At the PET-MAD-S 1.6 (machine-learned potential) level, ZnCuTeF (No. 129) shows a min. optical phonon freq. at Γ (imag. as negative) of -43.53 cm-1. At the LDA+SOC level, Cd3HgS4 (No. 38) shows a calculated electronic band gap of 0.37 eV. According to r2SCAN+D3(BJ), MgAcSnBr (No. 166) has a ΔHf of -1.25 eV per atom. According to r2SCAN meta-GGA, Rb2SrCd2S4 (C2/m) (+2% biaxial strain in the (001) plane, other dimensions held) has a strain energy of 5.011 meV atom⁻¹ and a half-trace of the in-plane stress tensor (compression negative) of 1.324 GPa. At the r2SCAN meta-GGA level, BaSrZn2 (No. 123) shows an electrical resistivity at 300 K of 31.3 uOhm cm. At the SevenNet-0 (machine-learned potential) level, SnPb3O8 (No. 6) shows a polycrystalline transverse sound velocity of 1.917 km/s and a Debye temperature from elastic wave velocities of 268.0 K. According to MACE-MPA-0 (machine-learned potential), SrZnO2 (P3121) has a mean atomic volume of 15.8 A^3/atom. In experiments on SrZnO2 (Pnma), the volume is 13.90 Å³/atom (diffraction). At the r2SCAN+rVV10 level, Sn3Ge2S10 (No. 164) ((0001) plane strained biaxially by -1.6%) shows a strain energy of 6.333 meV atom⁻¹ and a half-trace of the in-plane stress tensor (compression negative) of -2.998 GPa. At the HSE06 hybrid DFT level, In2Al4P5As (No. 156) (with the lattice vectors of Ga2Al4P5As) shows a calculated electronic band gap of 1.72 eV. According to r2SCAN meta-GGA, Ca2MgNSb (No. 123) has a mean atomic volume of 20.8 A^3/atom. According to WC, Hf2Zr2GeSi (C2) has a DOS within ~0.4 eV of EF of 0.548 states/eV per atom. At the DFT (PBEsol) level, Ga2Al5As4Sb3 (No. 160) (remark: without LO-TO splitting) shows a highest-frequency Γ mode without LO–TO splitting of 364 cm-1. According to r2SCAN+SOC, V2W2CN3 (No. 25) has a calculated electronic band gap of 0.00 eV. At the r2SCAN meta-GGA level, scheelite zirconium orthogermanate ((100) plane strained biaxially by +0.8%) shows a mean atomic volume of 10.6 A^3/atom. When unstrained ZrGeO4 (I41/a) is measured, the volume is 10.41 Å³/atom (diffraction). According to HSE06 hybrid DFT, BaCdAsH (No. 129) (with the lattice vectors of BaMgAsH) has a calculated minimum direct energy gap of 1.550 eV. According to DFT-LDA, orthorhombic nickel monogermanide (uniaxial strain ∥ [010]: +3%, transverse dimensions constant) has a DOS within ~0.2 eV of EF of 0.348 states/eV per atom. At the DFT (PBEsol) level, MoPd3 (R-3m) (+2.25% shear strain between [1-100] and [11-20]) shows a DOS within ~0.2 eV of EF of 0.997 states/eV per atom, an average vF of 4.017 10⁵ m/s, a strain energy of 1.310 meV atom⁻¹ and a σ_shear of 1.096 GPa. At the LMBJ level, HfSnTe4 (I-4) shows a conduction-band effective mass of 0.56 m_0. According to rev-vdW-DF2, Au2InAlS2Se2 (P1) has a mean atomic volume of 24.1 A^3/atom. At the r2SCAN meta-GGA level, Nb2ZnC (No. 194) ((10-10) in-plane biaxial strain of +2%, no out-of-plane cell relaxation) shows an average nearest-neighbour interatomic distance of 2.366 Å, a minimum distance from C to its nearest neighbors of 2.184 Å and a longest center-to-vertex distance in the C coordination polyhedron of 2.197 Å. At the DFT (PBEsol) level, Cs2Cd2F4BrCl (No. 107) shows a bulk modulus B0 of 33 GPa. According to DFT (PBEsol), Hg2Cd4SeTe5 (P3m1) has a bulk modulus B0 of 42 GPa. At the r2SCAN meta-GGA level, AlGaP2 (No. 115) ((4,4) superlattice) shows an isotropic average of the lattice thermal conductivity tensor at 300 K of 45.37 W/m·K, a lattice thermal conductivity perpendicular to the c axis at 300 K of 53.77 W/m·K and a κl,avg (300 K, no isotope scattering) of 46.85 W/m·K. At the rev-vdW-DF2 level, MgZrPdZn (F-43m) shows a ΔHf of -0.50 eV per atom. At the DFT (PBEsol) level, Ca2PtIn (No. 123) shows a ΔHf of -0.65 eV per atom. According to rev-vdW-DF2, Ta2RhAl3 (No. 194) has a ΔHf of -0.54 eV per atom. At the PBEsol+D3(BJ) level, Sn3SiO8 (Immm) (remark: doubtful: it includes the strain energy of another functional's geometry) shows a ΔHf of -1.91 eV per atom. At the r2SCAN meta-GGA level, Ru3As2 (No. 164) shows a DOS within ~0.2 eV of EF of 0.569 states/eV per atom. According to vdW-DF2, TiNbCu (No. 129) has a DOS within ~0.2 eV of EF of 0.998 states/eV per atom. At the HISS level, GeSn2 (No. 156) shows a calculated electronic band gap of 0.00 eV. At the PET-OMat-S (machine-learned potential) level, Hf2ZrAl3 (No. 65) shows a mean atomic volume of 19.0 A^3/atom. At the LDA (VWN) level, BaFe2C2 (No. 139) ((001) plane strained biaxially by +3%) shows a DOS within ~0.2 eV of EF of 0.509 states/eV per atom.